Simulation summary

Formula & Space group & Case & experimental value & Method & Cell volume per atom [Å³/atom] \\
\hline
monoclinic VTaO$_5$ & P2$_1$/m, no. 11 & biaxial ε$_∥$ = +1.2%, (001) plane & unstrained VTaO5 (Pnma): volume = 16.19 Å³/atom (diffraction) & PET-OMAD-S+D3(BJ) (machine-learned potential) & 11.5 \\
tetragonal Zn$_3$SnTe$_4$ & P4/mmm, no. 123 & - & - & MACE-MPA-0 (machine-learned potential) & 26.4 \\
monoclinic GaInAsP & Cm, no. 8 & biaxial ε$_∥$ = -3%, (010) plane & - & WC & 23.6 \\
trigonal ZnCdS$_2$ & P3m1, no. 156 & - & - & DFT-PBEsol & 21.9 \\